First-principles data

* triclinic TlMnCrO₄ in P1, #1: HSE06 electronic band gap at the HSE06 level 1.65 eV
* chalcopyrite CdSnP2 in I-42d: r2SCAN+rVV10 heat of formation -0.2 eV per atom [measured: formation enthalpy = -89.8 kJ/mol]
* Y2Mn5O8 in I4/mmm: a learned potential, which relaxed it where DFT didn't volume after relaxation with a machine-learning potential only 12.24 Å³ per atom, formation energy E_f from a purely MLIP-based relaxation -2.563 eV per atom, energy above the hull after geometry optimization with a machine-learning force field alone 127 meV per atom
* YZrPt2 in Pmn21: r²SCAN heat of formation -1.3 eV per atom
* rhombohedral HfSn(BO₃)₂ in R3̄, #148: r²SCAN ρ_calc 5.72 g/cm³, formation energy with respect to competing phases 66 meV per atom, crystal binding energy relative to isolated atoms 6.55 eV per atom
* hexagonal Sr₂La₃Sb₃ in P6₃/mcm, #193: GGA-PBE heat of formation -0.9 eV per atom
* orthorhombic CsCd₄Sb₃ in Cmcm, #63: r2SCAN+rVV10 volume per atom 31 Å³ per atom
* cubic KNa₂P in Fm3̄m, #225: DD-RSH-CAM calculated smallest vertical gap relative to the band gap E_g, both from DD-RSH-CAM 0.00 eV
* rhombohedral Li₆BeN₃ in R3̄m, #166: r²SCAN (remark: the magnetic order is undecided) magnetization M 0.1 μB/atom
* trigonal Li₃BrCl₂ in P3̄m1, #164: HSE06 magnetization M 0.0 μB/atom
* PtS2 in P21/c: r2SCAN+D4 ρ_calc 7.22 g/cm³ [measured: PtS2 (hexagonal, P-3m1): density = 7.85 g/cm³ (298 K)]
* monoclinic CsMoI₄ in C2/m, #12: r2SCAN+rVV10 ρ_calc 4.77 g/cm³, crystal binding energy relative to isolated atoms 2.90 eV per atom
* cubic Mg₃NF₃ in Pm3̄m, #221: GGA-PBE modulus of elasticity in shear 80 GPa, modulus of elasticity in tension 192 GPa
* Y4Rh7Ge6 in C2/m: r²SCAN heat of formation -0.9 eV per atom
* CrWBr6 in P-31m: r2SCAN+rVV10 ρ_calc 5.28 g/cm³, crystal binding energy relative to isolated atoms 3.37 eV per atom
* tetragonal Y₃Ir₂ in P4/mbm, #127: r²SCAN magnetization M 0.0 μB/atom
* triclinic Li₃Co₂(PO₄)(P₂O₇) in P1, #1: r²SCAN calculated band-gap energy 1.2 eV
* Ni2F5 in C2221: r2SCAN+U magnetization M 0.0 μB/atom
* orthorhombic SrMgAg in Pnma, #62: GGA-PBE magnetization M 0.0 μB/atom
* cubic PbCl₂ in Fm3̄m, #225: r2SCAN+rVV10 volume per atom 28 Å³ per atom [measured: PbCl2 (Pnma): volume = 25.91 Å³/atom (diffraction)]
* cubic Ra₂GdBiO₆ in Fm3̄m, #225, compare: elements: RPBE bandgap computed using the RPBE functional 1.58 eV
* orthorhombic CrWO₄ in Cmmm, #65: r2SCAN+U heat of formation -2.3 eV per atom
* TlFeO2 in Ima2: r²SCAN largest atomic magnetic moment 3.51 μ_B, J_s 0.00 T, lowest energy among non-FM spin configurations, referenced to FM -435 meV per magnetic atom
* monoclinic Li₂IrO₄ in P2/c, #13: r²SCAN ρ_calc 6.03 g/cm³, crystal binding energy relative to isolated atoms 4.47 eV per atom